Computed values

InGaAlP$_3$ (space group No. 8) was studied in PET-MAD-S 1.6 (machine-learned potential), where its volume equals 22.0 Å³/atom.

Within rigid-ion Morse (force field), GeSi$_2$O$_6$ (space group No. 5) ((001)-plane biaxial strain: -2.4%) is found to have an energy relative to the unstrained cell of 3.875 meV/atom and a mean in-plane stress, positive in tension of -1.970 GPa.

Within PBE0, wurtzite GaN (space group P63mc) is found to have a calculated band gap of 3.93 eV. Experimentally, GaN (P63mc) has a band gap of 3.5 eV (wurtzite, 300 K).

Within PBE+U, Pb2ZrTiO6 (space group P4mm) (remark: doubtful: it includes the strain energy of another functional's geometry) is found to have an energy relative to the Amm2 structure of -7.67 meV/atom.

Within DFT-LDA, ScN (space group P63/mmc) is found to have a volume of 12.8 Å³/atom. Measurements on ScN (Fm-3m) find a volume of 10.94 Å³/atom (diffraction).

Within r2SCAN+D3(BJ), ScCl (space group No. 166) (with the lattice vectors of YCl) is found to have a density of states within about 0.2 eV of the Fermi level of 1.325 states/eV per atom and a mean Fermi velocity of 1.349 10⁵ m/s.

ZrMoN2 (space group P-3m1) was studied in GGA-PBE, where its volume equals 11.2 Å³/atom.

rutile HfO$_2$ (space group No. 136) was studied in DFT-LDA, where its calculated smallest direct gap equals 3.675 eV. When HfO2 (monoclinic, P21/c) is measured, the smallest direct gap is 5.61 eV (powder, 300 K, diffuse reflectance).

Ba$_2$ZrHfO$_6$ (space group No. 123) was studied in GGA-PBE, where its calculated band gap equals 3.24 eV.

Within DFT-LDA, CdI2-type HfSe$_2$ (-1.5% biaxial (0001) strain at constant perpendicular cell length) is found to have a lowest optical phonon at the zone centre (negative if imaginary) of 105.5 cm⁻¹.

cubic Ti$_2$C ((001)-plane biaxial strain: -2%) was studied in GGA-PBE, where its density of states within about 0.4 eV of the Fermi level equals 0.555 states/eV per atom, its energy relative to the unstrained cell equals 6.896 meV/atom and its mean in-plane stress, positive in tension equals -4.100 GPa.

Within SCAN, In3GaN4 (space group Cm) (+2.4% biaxial strain in the (100) plane) is found to have a calculated band gap of 0.22 eV.

Within GGA-PBE, SnBi2Te4 (space group I-4m2) (+0.5% uniaxial strain along [001]) is found to have an energy relative to the unstrained cell of 0.195 meV/atom and a uniaxial stress, positive in tension of 0.391 GPa.

Within HSE, BaSrHfPbO$_6$ (space group No. 216) is found to have a calculated band gap of 4.08 eV.

chalcopyrite AgAlSe$_2$ (space group No. 122) ((100)-plane biaxial strain: -4.5%) was studied in GGA-PBE (remark: without LO-TO splitting), where its highest zone-center phonon equals 361 cm-1.

EuPt$_2$Sn$_3$ (space group No. 63) was studied in PBE+U, where its magnetic moment equals 1.18 μB/atom.